{"formula": "AlB2-type niobium diboride", "sg": "#191", "xc": "RPBE", "DOS near EF (about ±0.2 eV) [states/eV per atom]": 0.352, "avg. Fermi velocity vF [10⁵ m/s]": 7.962}
{"formula": "GeSiO4", "sg": "Cc", "case": "-1.6% biaxial strain in the (001) plane", "xc": "DFT-PBEsol", "remark": "doubtful", "harmonic mean of the directional hole effective masses [m₀]": 3.980}
{"formula": "Al2Co2Ti", "sg": "#139", "case": "under biaxial strain of +2% in the (001) plane", "xc": "DFT-PBE", "volume per atom [Å3/atom]": 14}
{"formula": "Al2LaLuO6", "sg": "#225", "xc": "DFT-PBEsol", "calculated VBM–CBM gap [eV]": 3.2}
{"formula": "SiO2", "sg": "C2", "xc": "DFT (LDA)", "volume per atom [Å3/atom]": 17, "lab value": "SiO2 (P3121): volume 12.56 Å³/atom (diffraction)"}
{"formula": "Cs2Rb2Cl3Br", "sg": "P4mm", "xc": "PBE+D4", "calculated minimum vertical band gap [eV]": 4.664}
{"formula": "BiPd4SiY4", "sg": "#83", "xc": "DFT-PBE", "calculated VBM–CBM gap [eV]": 0.0}
{"formula": "GeMg2O6Ti", "sg": "#146", "xc": "DFT (LDA)", "cell length a [Å]": 4.973, "unit cell dimension c [Å]": 13.61, "density [g/cm3]": 4.531, "mean nearest-neighbor separation [Å]": 1.889, "shortest Mg–neighbor distance in the first coordination shell [Å]": 2.015, "longest Mg bond length in the first coordination shell [Å]": 2.145}
{"formula": "B2InP3", "sg": "#42", "xc": "DFT (LDA)", "remark": "doubtful", "DOS near EF (about ±0.2 eV) [states/eV per atom]": 0.102}
{"formula": "CoRuV4", "sg": "P4/mmm", "xc": "SevenNet-0 (machine-learned potential)", "remark": "without LO-TO splitting", "ω_max(Γ) [cm^-1]": 228}
{"formula": "TaWSe4", "sg": "P-6m2", "xc": "PBE+D3(BJ)", "DOS near EF (about ±0.2 eV) [states/eV per atom]": 0.436}
{"formula": "rock-salt lanthanum monotelluride", "sg": "#225", "xc": "PET-OMAD-S (machine-learned potential)", "volume per atom [Å3/atom]": 33, "lab value": "volume 33.11 Å³/atom (diffraction)"}
{"formula": "ordered Ta0.5Nb0.5N", "sg": "#44", "case": "under biaxial strain of +0.8% in the (001) plane", "xc": "DFT-PBE", "DOS near EF (about ±0.2 eV) [states/eV per atom]": 0.056, "strain energy [meV atom⁻¹]": 3.149, "avg. in-plane stress (+ = tension) [GPa]": 5.776}
{"formula": "CuW", "sg": "#51", "xc": "DFT-PBEsol", "E_form [eV atom⁻¹]": 0.4}
{"formula": "Co3Pd", "sg": "#12", "case": "under biaxial strain of +1.5% in the (001) plane", "xc": "MACE-MPA-0 (machine-learned potential)", "strain energy [meV atom⁻¹]": 5.698, "avg. in-plane stress (+ = tension) [GPa]": 4.797}
{"formula": "In3P2Sb", "sg": "P3m1", "xc": "PBE+D3(BJ)", "remark": "doubtful: the k-mesh, or the interpolation on it, may be too coarse", "polycrystalline shear modulus in the Voigt-Reuss-Hill approximation [GPa]": 19.99, "Hill-averaged Young's modulus [GPa]": 53.50, "elastic constant C11 [GPa]": 82.51, "elastic constant C12 [GPa]": 49.17, "VRH Poisson's ratio": 0.338, "Vickers hardness predicted by an empirical model [GPa]": 3.018}